DFT results

Task: estimate the r2SCAN meta-GGA result for TiAuAl (P63/mmc) (+1.5% biaxial strain in the (10-10) plane).
Answer: V/N 16.5 Å3/atom

Task: estimate the r2SCAN meta-GGA result for Ta$_{5}$V$_{3}$ (P4/mmm, #123) (+2% biaxial strain parallel to (001)).
Answer: V/N 16.6 Å3/atom

Q: What does PET-OMat-S (machine-learned potential) give for Co$_{3}$Ni$_{4}$ (I4/mmm, #139)?
A: The V/N is 10.8 Å3/atom.

Task: estimate the DFT (PBEsol) result for Pd6BBi2 (Fm-3m).
Answer: V/N 16.2 Å3/atom

Q: What does AM05 give for full-Heusler Co$_{2}$GaMn?
A: The V/N is 11.1 Å3/atom.

Task: estimate the r2SCAN+D3(BJ) result for titanium(III) oxychloride (Pmmn, #59).
Answer: V/N 16.0 Å3/atom
Measurements on TiOCl (Pmmn) find a volume of 17.06 Å³/atom (diffraction).

Task: estimate the HISS+SOC result for AlAu$_{6}$Pd (I4/mmm, #139).
Answer: V/N 16.6 Å3/atom

Q: What does SCAN give for CoPTi (F$\bar{4}$3m, #216)?
A: The V/N is 13.2 Å3/atom.

Task: estimate the SevenNet-0 (machine-learned potential) result for FNbO$_{3}$Rb$_{2}$ (I4mm, #107).
Answer: V/N 17.3 Å3/atom

Task: estimate the r2SCAN meta-GGA result for CCrFe$_{2}$Sn (P4/mmm, #123) (-1% biaxial strain parallel to (001)) (remark: doubtful).
Answer: V/N 12.2 Å3/atom

Q: What does r2SCAN meta-GGA give for Cu2ZnGeSTe3 (Cm) (+1.2% biaxial strain in the (001) plane)?
A: The V/N is 25.0 Å3/atom.

Q: What does DFT (PBEsol) give for lanthanum arsenate (I4$_{1}$/amd, #141) (-2% biaxial strain parallel to (001))?
A: The V/N is 14.6 Å3/atom.

Task: estimate the DFT (PBEsol) result for AsAu$_{2}$PSe$_{8}$ (P$\bar{4}$, #81).
Answer: V/N 23.8 Å3/atom

Q: What does MACE-MPA-0 (machine-learned potential) give for TiIrSi (P-62m)?
A: The V/N is 14.5 Å3/atom.

Task: estimate the DFT (PBEsol) result for ordered PbS$_{0.5}$Te$_{0.5}$ (R$\bar{3}$m, #166) (50% unlike-species pairs, R3m ordering).
Answer: V/N 29.3 Å3/atom

Q: What does r2SCAN meta-GGA give for In3Ga4SbAs6 (R3m) (-2% biaxial strain in the (0001) plane)?
A: The V/N is 25.3 Å3/atom.

Task: estimate the DFT (PBEsol) result for Cu$_{4}$Fe$_{3}$Ni (P$\bar{4}$m2, #115).
Answer: V/N 11.2 Å3/atom

Q: What does HSE03 give for Bi$_{8}$CoRh$_{2}$Zn (I4/mmm, #139)?
A: The V/N is 25.0 Å3/atom.

Task: estimate the rev-vdW-DF2 result for Zr2TiSe3Te3 (P3m1).
Answer: V/N 26.3 Å3/atom

Q: What does r2SCAN meta-GGA give for Fe2ZnSn4 (R-3m) (remark: not the ground state)?
A: The V/N is 20.8 Å3/atom.

Task: estimate the PET-OMat-S+D3(BJ) (machine-learned potential) result for ordered In$_{0.25}$Ga$_{0.75}$Te$_{0.5}$Se$_{0.5}$ (Cm, #8) (-2% [010] uniaxial strain).
Answer: V/N 28.2 Å3/atom

Task: estimate the DFT (PBEsol) result for C$_{2}$CaO$_{6}$Sn (R$\bar{3}$, #148).
Answer: V/N 13.1 Å3/atom

Q: What does PET-MAD-S 1.6 (machine-learned potential) give for AsBaFHg (P4/nmm, #129)?
A: The V/N is 23.6 Å3/atom.

Q: What does EAM (force field) give for Fe$_{2}$Ni$_{3}$Pd$_{3}$ (Pm, #6)?
A: The V/N is 12.7 Å3/atom.